According to r²SCAN, RbScO2 (space group P63/mmc) has a cell volume per atom of 15 Å^3/atom. In experiments on RbScO2 (P63/mmc), the volume is 14.63 Å³/atom (diffraction).
At the r²SCAN level, Ir4NiLa (space group P-6m2) shows a cell volume per atom of 17 Å^3/atom.
According to r²SCAN, Pd4Cu3O8 (space group Immm) has a cell volume per atom of 13 Å^3/atom.
At the r²SCAN level, AgBa2IO6 (space group Fm-3m) shows a cell volume per atom of 15 Å^3/atom.